Simulation summary

| formula | symmetry | case | method | remark | result | experimental value |
|---|---|---|---|---|---|---|
| Li5AgIn2Al4Se12 | I-4 | - | MACE-MPA-0 (machine-learned potential) | - | volume 25.1 Å³/atom | - |
| CsSrScI6 | P312 | - | DFT (r2SCAN) | - | volume 52.7 Å³/atom | - |
| Li4IClBr2 | I-4 | - | vdW-DF-cx | doubtful | hole mass (harmonic mean over directions) 1.931 m_e | - |
| Al4PAsSb2 | Pmm2 | - | DFT (PBEsol) | - | calculated band gap 0.91 eV | - |
| MgHg2Zn2S5 | Imm2 | - | hybrid DFT (HSE06) | - | density 5.222 g/cm³; mean distance to the nearest neighbour 2.439 Å; lattice constant a 3.993 Å; lattice constant b 3.997 Å; lattice constant c 28.55 Å; mean distance from the S site to its 4 nearest neighbours 2.457 Å | - |
| W2CrSi2C5 | P3m1 | on the lattice of W2HfSi2C5 | DFT (r2SCAN) | - | density of states within about 0.2 eV of the Fermi level 0.354 states/eV per atom; spin polarisation near the Fermi level -23.35 %; largest spin moment on one atom 2.050 μB | - |
| Ti3AlN4 | Pm-3m | - | DFT (PBEsol) | - | calculated band gap 0.00 eV | - |
| Ba2SrCu6Ga3 | C2/m | - | HISS | - | volume 22.5 Å³/atom | - |
| Sr2PdZn | R3m | - | DFT (PBEsol) | - | resistivity times mean free path, ρλ (in the basal plane) 19.58 10⁻¹⁶ Ω m²; resistivity times mean free path, ρλ (along c) 18.70 10⁻¹⁶ Ω m²; Poisson's ratio (Hill average) 0.325; longitudinal speed of sound in a polycrystal 2.960 km/s; transverse speed of sound in a polycrystal 1.506 km/s; elastic Debye temperature 158.2 K | - |
| Y2Ag3AuIn2 | P-4m2 | - | DFT (r2SCAN) | - | volume 21.0 Å³/atom | - |
| CsSiSe3 | P-1 | - | PET-OMat-S+D3(BJ) (machine-learned potential) | without LO-TO splitting | top optical phonon 458 cm-1 | - |
| Cs2GaF5 | P4/mmm | - | DFT (PBEsol) | - | energy of formation -2.82 eV/atom | - |
| BaIr2B2 | Fddd | - | hybrid DFT (HSE06) | - | density of states within about 0.2 eV of the Fermi level 0.143 states/eV per atom | - |
| TiSnSe4 | P222_1 | - | DFT (PBEsol) | - | energy of formation -0.53 eV/atom | - |
| Ra2TlTaO6 | Fm-3m | - | hybrid DFT (HSE06) | - | calculated smallest direct gap 3.930 eV; shear modulus (Hill average) 65.37 GPa; Young's modulus (Hill average) 170.2 GPa; elastic constant C11 213.6 GPa; elastic constant C12 107.8 GPa; elastic constant C44 75.34 GPa | - |
| KScPo2 | P6_3/mmc | - | PET-MAD-S 1.6 (machine-learned potential) | - | energy of formation -1.23 eV/atom | - |
| In2Ga3As4Sb | R3m | under biaxial strain of +2% in the (0001) plane, other dimensions fixed | PET-OMAD-S (machine-learned potential) | - | energy relative to the unstrained cell 7.496 meV/atom; mean in-plane stress, positive in tension 2.203 GPa | - |
| SrAl2O4 | C2 | - | DFT (PBEsol) | - | calculated band gap 4.16 eV | SrAl2O4 (P21): optical gap 6.5 eV (onset of fundamental absorption in VUV spectra) |
| Ca2GaIO6 | R3 | - | LC-ωPBE | - | calculated smallest direct gap 10.15 eV; shear modulus (Hill average) 31.69 GPa; Young's modulus (Hill average) 80.92 GPa; elastic constant C11 143.0 GPa; elastic constant C12 59.07 GPa; elastic constant C13 31.35 GPa | - |
| WNi2Au | P4/mmm | - | DFT (PBEsol) | - | phonon-limited resistivity at 300 K 8.6 μΩ cm | - |
| W2IrCu | I4/mmm | - | DFT (PBEsol) | doubtful | resistivity from phonons at 300 K (in the basal plane) 57.55 μΩ cm; resistivity from phonons at 300 K (along c) 154.0 μΩ cm; electron-phonon coupling constant λ 2.480; electrons' mean free path at 300 K 1.694 nm | - |
| TiCo5 | Cmmm | - | DFT (PBEsol) | - | density of states within about 0.2 eV of the Fermi level 0.967 states/eV per atom; spin polarisation near the Fermi level -45.31 %; shear modulus (Hill average) 105.1 GPa; Young's modulus (Hill average) 272.4 GPa; largest spin moment on one atom 1.352 μB; Poisson's ratio (Hill average) 0.295 | - |
| RbH2SI | Pmma | - | r2SCAN+D3(BJ)-ATM | - | mean electronic relative permittivity 2.563; long-wavelength refractive index (mean over directions) 1.601 | - |
| LiAgIn2Se3Te | P1 | - | PET-MAD-S 1.6 (machine-learned potential) | without LO-TO splitting | top optical phonon 331 cm-1 | - |
| Zn2SSe | R3m | under biaxial strain of +2% in the (0001) plane, other dimensions fixed | DFT-LDA | - | calculated band gap 1.14 eV | - |
| SnPb3STe2Se | Pm | - | DFT (PBEsol) | doubtful: the gap is so narrow that the bands may be inverted | mean electron mass 0.76 m_e | - |
| Y3PdAg2 | P-3m1 | - | WC | - | calculated band gap 0.00 eV | - |
| MnCoP4 | P2/m | - | hybrid DFT (HSE06) | - | calculated band gap 0.00 eV | - |
| NaAgAl2S2Te2 | C2 | - | DFT (r2SCAN) | doubtful: the cell and its end members may not have kept one structure | energy of mixing from AgAlSTe and NaAlSTe in the I212121 structure 1.103 meV/atom | - |
| K4Br2IClF4 | Amm2 | - | DFT (r2SCAN) | - | volume 24.4 Å³/atom | - |
| Ga2Te3 | I41md | +1.5% biaxial strain in the (001) plane | DFT (r2SCAN) | without LO-TO splitting | top optical phonon 249 cm-1 | - |
| LiSrSb | P4/nmm | - | r2SCAN+SOC | doubtful | mean electron mass 0.54 m_e | - |